Calculated properties

Experimentally, YCu (Pm-3m) has a formation enthalpy of -39 kJ/mol. We ran BEEF-vdW on YCu (space group Cmcm) and found that its formation energy from the elements is -0.26 eV/atom.